First-principles data

| crystal | symmetry | system | measured | theory | remark | result |
|---|---|---|---|---|---|---|
| Sn2Hf2Se3S5 | Cm | - | - | rVV10 | - | bulk modulus 35 GPa |
| AlZr2Si2 | Immm | - | - | MACE-MPA-0 (machine-learned potential) | - | formation energy -0.75 eV per atom |
| ScSbNi2O6 | R3 | -1.5% biaxial strain in the (11-20) plane | - | hybrid DFT (HSE06) | not the ground state | volume 10.6 Å³ per atom |
| Al4BaGe2Si | P4/mmm | - | - | SevenNet-l3i5 (machine-learned potential) | doubtful: it relaxed to a cell whose proportions differ from the given one's by over 8% | elastic constant C44 5.71 GPa; Poisson's ratio (Hill average) 0.413; longitudinal speed of sound in a polycrystal 3.446 km/s; transverse speed of sound in a polycrystal 1.323 km/s; elastic Debye temperature 158.2 K |
| V4Zr3HfGe4 | I4mm | - | - | DFT (r2SCAN) | - | volume 16.7 Å³ per atom |
| V2WTaS8 | P3m1 | - | - | rVV10 | without LO-TO splitting | highest zone-center phonon frequency 403 cm⁻¹ |
| Mg2BN2Br | C2/c | - | - | DFT (PBEsol) | - | volume 15.3 Å³ per atom |
| InSbS | C2/m | - | - | MGGAC | - | computed band gap 1.44 eV |
| Ga3Al2P2Sb3 | R3m | - | - | PET-MAD-S 1.6 (machine-learned potential) | - | lowest optical phonon at the zone centre (negative if imaginary) 39.37 cm⁻¹ |
| InFeNAs | R3m | - | - | DFT (r2SCAN) | doubtful | formation energy 0.27 eV per atom |
| Al5MoTi2 | Pmmm | - | - | hybrid DFT (HSE06) | - | volume 15.5 Å³ per atom |
| MnTiBa2Se6 | P-3m1 | biaxially strained by +2.25% in the (0001) plane, cell otherwise fixed | - | DFT (LDA) | not the ground state | net magnetic moment 0.28 μB per atom |
| Rh2Y2Sb | Immm | - | - | DFT (PBEsol) | - | resistivity at 300 K 32.3 μΩ cm |
| ZnCd2BeTe4 | R3m | biaxially strained by +3% in the (0001) plane, cell otherwise fixed | - | hybrid DFT (HSE06) | - | lowest optical phonon at the zone centre (negative if imaginary) 29.48 cm⁻¹ |
| ZnHgCa2S4 | R3m | - | - | DFT (r2SCAN) | - | volume 26.6 Å³ per atom |
| Al4N3P | I-42m | constrained to the Ga4N3P lattice | - | HSE12 | - | computed band gap 2.23 eV |
| TaSi2 | Cmcm | - | TaSi2 (P6422): volume = 14.47 Å³/atom (diffraction) | r²SCAN+SOC | - | volume 14.9 Å³ per atom |
| NbHf2Ge | P4/mmm | - | - | PET-OMAD-S (machine-learned potential) | - | lowest optical phonon at the zone centre (negative if imaginary) 92.82 cm⁻¹ |
| NbZrSe4 | I-4m2 | -1.5% axial strain in the [001] direction | - | PBEsol+DMFT | - | computed band gap 0.00 eV |
| CoAs2 | P21/c | - | band gap = 0.35 eV (thermal gap, approximate) | hybrid DFT (HSE06) | - | computed smallest direct gap 0.381 eV |
| Al5InN4P2 | P3m1 | - | - | PET-MAD-S 1.6 (machine-learned potential) | - | elastic constant C11 200.7 GPa; elastic constant C12 99.13 GPa; elastic constant C13 42.11 GPa; elastic constant C33 134.0 GPa; elastic constant C44 -283.6 GPa |
| Sc2Si | P-62m | constrained to the Ti2Si lattice | - | optB86b-vdW | - | density of states within about 0.2 eV of the Fermi level 1.123 states/eV per atom |
| Li3Sb | Pm-3n | - | Li3Sb (Fm-3m): volume = 17.75 Å³/atom (diffraction) | DFT (PBEsol) | - | volume 17.5 Å³ per atom |
| L10 AlTi | - | - | - | DFT (PBEsol) | without LO-TO splitting | highest zone-center phonon frequency 311 cm⁻¹ |